Simulation summary

monoclinic SrCaGe2Se4 in P2/m, +2.4% (001) biaxial strain, out-of-plane dimension fixed / r2SCAN (remark: without LO-TO splitting) / highest zone-center phonon: 194 cm⁻¹
tetragonal HfTi2GaB in P4/mmm / AM05 / density of states within about 0.2 eV of the Fermi level: 0.620 states/eV per atom
Sc3Ir2Cu in Cmmm / PBEsol (remark: without LO-TO splitting) / highest zone-center phonon: 277 cm⁻¹
orthorhombic V3C2N in Immm, +1.5% (001) biaxial strain, out-of-plane dimension fixed / PBEsol / lowest optical phonon at the zone centre (negative if imaginary): 64.36 cm⁻¹
monoclinic Mg2HfTiN4 in P2/m / N12 (remark: doubtful) / electron effective mass: 0.39 electron masses
tetragonal Sr2AgAl in P4/mmm / r2SCAN / mean Fermi velocity: 4.128 10⁵ m/s / Drude plasma energy (mean over directions): 4.271 eV / Drude plasma energy (in the basal plane): 4.517 eV / Drude plasma energy (along c): 3.730 eV / resistivity times mean free path, ρλ (mean over directions): 15.61 10⁻¹⁶ Ω m² / resistivity times mean free path, ρλ (in the basal plane): 15.00 10⁻¹⁶ Ω m²
rhombohedral germanium monohydride (GeH) in R-3m / CAM-B3LYP / computed smallest direct gap: 4.173 eV
monoclinic Ag2Na3H5 in C2/m / PBEsol (remark: doubtful: two programs disagree under PBEsol) / electron effective mass: 0.63 electron masses
monoclinic BaAg2SnS2Se2 in C2, under biaxial strain of -1% in the (001) plane / HSE06 / lattice constant a: 10.78 Å / lattice constant b: 7.365 Å / lattice constant c: 7.017 Å / density: 5.349 g/cm³ / mean distance to the nearest neighbour: 2.568 Å / shortest distance from Ag to its first shell of neighbours: 2.472 Å
rhombohedral Li2TlBiBr6 in R-3 / GAM (remark: without LO-TO splitting) / highest zone-center phonon: 211 cm⁻¹
inverse Heusler Mn2RuSn in F-43m, -1.5% biaxial strain in the (111) plane, other dimensions held / PBEsol (remark: doubtful) / magnetic moment: 0.50 μB per atom
A15 V3Ir / PBEsol / volume: 13.2 Å³ per atom; vs experimental value: volume = 13.70 Å³/atom (diffraction)
monoclinic Mn3ZnS2Te2 in Pm, +2.4% [001]/[010] shear strain / PBEsol / magnetic moment: 0.00 μB per atom
orthorhombic KAgSe in Cmcm / PBEsol / volume: 28.5 Å³ per atom; vs experimental value: KAgSe (P4/nmm): volume = 25.84 Å³/atom (diffraction)
orthorhombic TiRu2RhAl2 in Cmmm, +2.4% strain applied along the [010] axis / HSE06 / lowest optical phonon at the zone centre (negative if imaginary): 137.6 cm⁻¹
cubic NiCu4Sn in F-43m, fixed AuCu4Sn cell / AM05+SOC / density of states within about 0.2 eV of the Fermi level: 0.611 states/eV per atom
monoclinic SrSnHgO2Cl2 in Cm / MACE-MPA-0 (machine-learned potential) / volume: 22.4 Å³ per atom
tetragonal Ga3SbAs2 in I-4m2 / MS1 (remark: doubtful: the gap is so narrow that the bands may be crossed or inverted) / computed smallest direct gap: 0.126 eV
orthorhombic AgAl7 in Fmmm / r2SCAN / density of states within about 0.2 eV of the Fermi level: 0.327 states/eV per atom
MgHgSiGeP4 in I-4 / AM05 / hole mass (harmonic mean over directions): 0.251 m_e / energy of mixing from MgHgSi2P4 and MgHgGe2P4 in the I-4 structure: 0.559 meV/atom
Ba2H3Br in P-3m1 / AFQMC / cohesive energy: 3.182 eV/atom
orthorhombic Mg2Cu3PtZn6 in Imm2 / LDA (remark: doubtful: it includes the strain energy of another functional's geometry) / formation energy: -0.18 eV per atom
Rb2AuCl in Cmcm / WC / lowest optical phonon at the zone centre (negative if imaginary): 23.24 cm⁻¹
MgPbSn2Te4 in P2/m / PET-OMAD-S (machine-learned potential) / volume: 30.5 Å³ per atom